First-principles data

crystal, space group, system, method, remark, result, experiment
MgSeTe2Zn2, P3m1, -, hybrid DFT (HSE06), -, computed bandgap energy 1.50 eV, -
zinc-blende MgSe, F-43m, -, hybrid DFT (HSE06), -, computed minimum direct band gap 3.638 eV; median optical transition energy 7.360 eV, "band gap = 4.05 eV (zinc blende, 300 K)"
post-perovskite Ga2O3, -, -, DFT-PBEsol, -, relative total energy (C2/m phase taken as zero) 254.8 meV per atom, -
AgCu2La8, C2/m, -, DFT (r2SCAN), -, mean distance d_avg of the 7 nearest atoms from the Cu site 3.122 Å, -
VNiCoGa, F-43m, -, DFT-PBEsol, -, volume per atom 11.6 A^3/atom, -
AlB2P2Sb, P3m1, -, vdW-DF3-opt1, -, heat of formation -0.02 eV per atom, -
AsGa3In3N5, P3m1, -, hybrid DFT (HSE06), -, computed bandgap energy 0.00 eV, -
C7H5Br2NO2, P-1, -1% uniaxial strain along [001], rVV10, -, hole effective mass (harmonic mean over directions) 2.911 mₑ; energy relative to the unstrained structure 0.027 meV per atom; uniaxial tensile stress (negative in compression) -0.058 GPa, -
I2O3S2Sn, P3121, -, r2SCAN+D3(BJ), -, effective mass of electrons 2.23 mₑ, -
Hf4Fe3Rh, Pmmm, -, DFT-PBEsol, -, "near-Fermi-level density of states (DOS, window half-width ≈ 0.2 eV) 0.653 states/eV per atom; spin polarisation near the Fermi level 46.12 %; maximum local spin moment 0.481 μB; MAE per atom (> 0 for easy axis) 0.006 meV per atom; volumetric magnetocrystalline anisotropy Kmc (positive for easy axis, negative for easy plane) 0.062 MJ/m³; mL (most magnetic element) 0.010 μB", -
As4GeMgSiZn, I-4, +2.4% uniaxial strain along [110], hybrid DFT (HSE06), -, volume per atom 23.3 A^3/atom, -
AsGaInN, Pmm2, -, SCAN+rVV10, -, "near-Fermi-level density of states (DOS, window half-width ≈ 0.4 eV) 0.125 states/eV per atom", -
CoCuY2, P4/mmm, -, r2SCAN+SOC, not the ground state, net spin moment 0.18 μ_B/atom, -
GaInLa4N2, P-6m2, -, BEEF-vdW, -, "near-Fermi-level density of states (DOS, window half-width ≈ 0.2 eV) 1.156 states/eV per atom", -
Ti4InN2S, P-6m2, +1.2% biaxial strain in the (11-20) plane, hybrid DFT (HSE06), -, computed bandgap energy 0.00 eV, -
NbSe4Sn, C2/m, -, r2SCAN+rVV10, -, "near-Fermi-level density of states (DOS, window half-width ≈ 0.2 eV) 0.445 states/eV per atom", -
Ba2CaS4Sr, P2/m, -, DFT (r2SCAN), -, hole effective mass (harmonic mean over directions) 0.644 mₑ; Voigt–Reuss–Hill shear modulus 30.40 GPa; VRH Young's modulus 75.75 GPa; νH 0.246; polycrystalline longitudinal sound velocity 4.885 km s⁻¹, -
Hf2O8TiV, Pmmn, -, SevenNet-l3i5 (machine-learned potential), -, highest Gamma-point phonon wavenumber of the calculated cell 773.6 cm-1; energy relative to the Imm2 ordering -0.955 meV per atom, -
Sr2CdO2I2, C2/m, -, DFT (LDA), -, isotropic aggregate VS 1.896 km s⁻¹; Debye temperature derived from elastic moduli 218.4 K, -
Hf2ZrGe2, P4/mbm, -, DFT-PBEsol, -, compression modulus 139 GPa, -
In5C3As, P63mc, -, DFT (r2SCAN), -, volume per atom 19.2 A^3/atom, -
InMnPt6, P4/mmm, +5.4% shear strain between [110] and [001], r2SCAN-L, -, computed bandgap energy 0.00 eV, -
Be2Zn3S5, R3m, +1.2% uniaxial strain along [0001], DFT (r2SCAN), -, computed bandgap energy 3.22 eV, -
N5Sc4Zr, I4/m, -0.5% biaxial strain in the (100) plane, PET-MAD-S 1.6 (machine-learned potential), -, energy relative to the unstrained structure 0.921 meV per atom; average of the two in-plane principal stresses (tension taken as positive) -2.557 GPa, -
Be2Si, Fm-3m, -, DFT-PBEsol, -, volume per atom 12.2 A^3/atom, -
GaIn2N5Sc2, R3m, -, GW (G0W0 from r2SCAN), -, computed minimum direct band gap 2.343 eV, -
Ti6PdSe2, P-62m, -, DFT-PBEsol, -, lowest zone-center optical phonon frequency (negative if imaginary) 119.2 cm-1, -
ordered PbS0.5Te0.5, R3m, +0.5% biaxial strain in the (0001) plane, SevenNet-l3i5 (machine-learned potential), -, volume per atom 31.2 A^3/atom, -
FeTa5, Cmmm, no spin, DFT (r2SCAN), -, computed bandgap energy 0.00 eV, -
In2SnS, P1, -, SevenNet-0 (machine-learned potential), -, Voigt–Reuss–Hill shear modulus 5.24 GPa; VRH Young's modulus 14.57 GPa; highest Gamma-point phonon wavenumber of the calculated cell 252.4 cm-1; energy relative to the I-42d ordering -18.13 meV per atom; νH 0.391; polycrystalline longitudinal sound velocity 2.469 km s⁻¹, -
Cu3Ti2, Cmcm, -, EAM (force field), doubtful: it relaxed to a cell whose proportions differ from the given one's by over 8%, volume per atom 14.2 A^3/atom, Cu3Ti2 (I4/mmm): volume = 13.77 Å³/atom (diffraction)
NbW5Mo, Fmm2, +0.75% biaxial strain in the (001) plane, HSE03, -, computed bandgap energy 0.00 eV, -